DFT results

[MACE-MPA-0 (machine-learned potential)] CsCl-type titanium aluminide: relative total energy (P-6m2 phase taken as zero) = -2.47 meV per atom
[PET-OMat-S+D3(BJ) (machine-learned potential)] Cd2MgS4Zn [No. 156]: average volume per atom = 23 A^3/atom
[PBE+D3(BJ)] Ga2PSb [No. 115] (remark: without LO-TO splitting): ω_max(Γ) = 331 cm^-1
[DFT-PBEsol] rock-salt AlP [Fm-3m]: electronic DOS in a window of about ±0.2 eV centered on the Fermi energy = 0.333 states/eV per atom, average v_F = 6.649 10⁵ m/s, isotropic shear modulus μ (Hill approximation) = 47.30 GPa, aggregate Young's modulus Y (VRH) = 123.9 GPa, elastic tensor component C11 = 206.3 GPa, elastic tensor component C12 = 60.02 GPa
[DFT-PBEsol] ScN (scandium nitride) [No. 225], on the lattice of InN: isotropic shear modulus μ (Hill approximation) = 115.5 GPa, aggregate Young's modulus Y (VRH) = 265.6 GPa, elastic tensor component C11 = 228.7 GPa, elastic tensor component C12 = 75.15 GPa, elastic tensor component C44 = 151.8 GPa, Voigt-Reuss-Hill Poisson ratio ν_VRH = 0.150
[DFT-PBE] Li2NbO6Ta [No. 146], R3 order with 60% unlike pairs (remark: doubtful: it includes the strain energy of another functional's geometry): total energy minus that of the R3 configuration in which 70% of pairs are unlike = 81.63 meV per atom
[DFT-PBEsol] Cr2OTeI2 [Pmm2]: net magnetization = 1.0 Bohr magnetons per atom
[DFT-PBE] PdSe (palladium(II) selenide) [No. 225]: electronic DOS in a window of about ±0.2 eV centered on the Fermi energy = 0.570 states/eV per atom, average v_F = 9.476 10⁵ m/s, isotropic shear modulus μ (Hill approximation) = 26.91 GPa, aggregate Young's modulus Y (VRH) = 74.45 GPa, elastic tensor component C11 = 210.6 GPa, elastic tensor component C12 = 54.17 GPa
[DFT-PBEsol] TlScS2 [P63/mmc], +2% biaxial strain in the (0001) plane (remark: without LO-TO splitting): ω_max(Γ) = 343 cm^-1
[MACE-MPA-0+D3(BJ) (machine-learned potential)] BaO6PbZr2 [No. 225]: formation enthalpy = -3.0 eV atom⁻¹
[DFT-PBE] MnNiP [Pnma]: electronic DOS in a window of about ±0.4 eV centered on the Fermi energy = 0.583 states/eV per atom, spin polarization around the Fermi energy = -43.85 %, maximum spin magnetic moment on a single atom = 2.344 μ_B
[DFT-r2SCAN] C2SiZr [No. 186]: orientationally averaged effective hole mass (harmonic average) = 0.719 m0, isotropic shear modulus μ (Hill approximation) = 26.93 GPa, aggregate Young's modulus Y (VRH) = 76.60 GPa, elastic tensor component C11 = 222.2 GPa, elastic tensor component C12 = 153.1 GPa
[DFT-PBEsol] ferroelectric lithium niobate [No. 161], +1.6% uniaxial strain along [0001], other dimensions held: ε(0) = 37; vs expt.: unstrained LiNbO3 (R3c): static permittivity 28 (single crystal, along polar axis)
[DFT-PBEsol] N5W4Zr [No. 87] (remark: doubtful): electronic DOS in a window of about ±0.2 eV centered on the Fermi energy = 0.351 states/eV per atom
[DFT-PBE] Ag2O6SbTa [No. 148] (remark: without LO-TO splitting): ω_max(Γ) = 819 cm^-1
[DFT-PBEsol] GeS3Se3Sn2, ultrathin sheet (remark: doubtful): electron affinity (EA) = 5.6 eV
[DFT-PBE] GeSi3Ti4 [No. 12]: ρ_calc = 4.810 g/cm^3, average nearest-neighbor distance = 2.614 Å, a = 8.667 Å, b = 7.582 Å, length of lattice vector c = 7.321 Å, cell angle beta (conventional cell) = 90.45 degrees
[DFT (LDA)] S3SeTeZn5 [No. 160], -2.4% biaxial strain in the (0001) plane: average volume per atom = 20 A^3/atom
[SevenNet-l3i5 (machine-learned potential)] antifluorite lithium selenide, +0.5% biaxial strain in the (110) plane: average volume per atom = 19 A^3/atom; vs expt.: unstrained Li2Se (Fm-3m): volume 18.05 Å³/atom (diffraction)
[PET-OMAD-S (machine-learned potential)] HfSi4Ti2Zr [No. 47] (remark: without LO-TO splitting): ω_max(Γ) = 362 cm^-1
[DFT-HSE06] O6Pb2SnTi [No. 123]: calculated lowest direct bandgap = 3.034 eV
[revPBE] CuLa2RhSb4 [No. 115]: calculated energy band gap = 0.0 eV
[DFT-PBE] TaAg3 [Pm-3m], -1.5% uniaxial strain along [111]: electronic DOS in a window of about ±0.2 eV centered on the Fermi energy = 1.870 states/eV per atom, tension-positive uniaxial stress = -1.643 GPa
[HSE06@PBE] W4Se3Te5 [P3m1]: calculated energy band gap = 1.0 eV